DFT (LDA) run on rhombohedral Ti2InN (space group R3m, #160) finished: calculated bandgap = 0.00 eV; vs experiment: Ti2InN (Cr2AlC type, P63/mmc): band gap 0 eV (a metal, no gap)
DFT-PBEsol run on triclinic CuAgZnSiSTe3 (space group P1, #1) (remark: without LO-TO splitting) finished: highest Γ-point phonon frequency = 419 1/cm
MACE-MPA-0 (machine-learned potential) run on rhombohedral Y2In2GaN5 (space group R-3m, #166) finished: volume = 13.1 Å3/atom
DFT-PBEsol run on monoclinic Sn2HfSiO8 (space group C2/m, #12) (remark: without LO-TO splitting) finished: highest Γ-point phonon frequency = 782 1/cm
GW (G0W0@PBEsol) run on hexagonal fluorine (F) (space group P63/m, #176), 2 GPa finished: calculated bandgap = 10.28 eV
DFT (LDA) run on tetragonal ordered Ta0.5Nb0.5Mn (space group P4/mmm, #123), fixed HfNbMn2 cell finished: average DOS within approximately ±0.2 eV of the Fermi level = 0.337 states/eV per atom
r2SCAN+D3(BJ)+SOC run on orthorhombic InGaTeS2 (space group Cmc21, #36) (remark: doubtful) finished: reciprocal of the direction-averaged inverse hole effective mass = 0.613 m_e
EV93 run on monoclinic Cd3AsClI2 (space group Pm, #6) (remark: doubtful) finished: mean high-frequency relative permittivity = 5.038, mean long-wavelength refractive index = 2.245
DFT-r2SCAN run on orthorhombic Cu2ZnTiS2Se2 (space group Fmm2, #42) finished: lowest zone-center optical phonon frequency (negative if imaginary) = 67.35 1/cm
PET-OMat-S (machine-learned potential) run on triclinic BeZnPb2Sb3P (space group P1, #1) finished: VRH shear modulus G = 20.30 GPa, E_VRH = 52.72 GPa, Poisson's ratio (Voigt–Reuss–Hill average) = 0.299, aggregate compressional wave velocity VP = 3.366 km s⁻¹, transverse wave speed cT in a polycrystalline solid = 1.803 km s⁻¹, Debye temperature from elastic constants = 194.2 K
DFT-PBEsol run on InPS3Se (space group P1) finished: reciprocal of the direction-averaged inverse hole effective mass = 0.716 m_e, VRH shear modulus G = 11.92 GPa, E_VRH = 29.91 GPa, Poisson's ratio (Voigt–Reuss–Hill average) = 0.255, aggregate compressional wave velocity VP = 3.178 km s⁻¹
GW (G0W0@HSE06) run on trigonal BaCu2Se2 (space group P-3m1, #164), fixed SrCu2Se2 cell finished: calculated bandgap = 1.77 eV; vs experiment: BaCu2Se2 (Pnma): optical gap 1.8 eV (roughly, at room temperature, by optical transmission and diffuse reflectance, on a polycrystal)
OFR2 run on tetragonal Ag2CuAl4 (space group P4/mmm, #123) finished: average DOS within approximately ±0.2 eV of the Fermi level = 0.281 states/eV per atom
SOGGA11-X run on trigonal Cd5HgTe6 (space group P31m, #157) finished: calculated bandgap = 2.85 eV
DFT-PBEsol run on C14 zirconium dialuminide (space group P63/mmc, #194) finished: average DOS within approximately ±0.4 eV of the Fermi level = 0.381 states/eV per atom
r2SCAN+D3(BJ)-ATM run on 10H-zinc sulfide finished: lowest zone-center optical phonon frequency (negative if imaginary) = 27.80 1/cm, mean high-frequency relative permittivity = 5.424, mean long-wavelength refractive index = 2.329, birefringence n∥ − n⊥ relative to the optic axis = 0.005; vs experiment: ZnS (phase not stated): refractive index 2.37 (bulk value); ZnS (wurtzite, P63mc): size of the birefringence 0.02; ZnS (zincblende, F-43m): electronic permittivity 5.35